{"compound": "CaMnO₆Si₂", "space_group": "R3̄", "system": "[112̄0] axis strained uniaxially by -1%", "measured": "unstrained CaMnO6Si2 (C2/c): volume = 11.48 Å³/atom (diffraction)", "method": "r²SCAN+rVV10", "V/N [Å^3/atom]": 12.4}
{"compound": "B11 TiAg", "space_group": "P4/nmm", "measured": "TiAg (P4/mmm): volume = 17.17 Å³/atom (diffraction)", "method": "revTPSS", "V/N [Å^3/atom]": 16.7}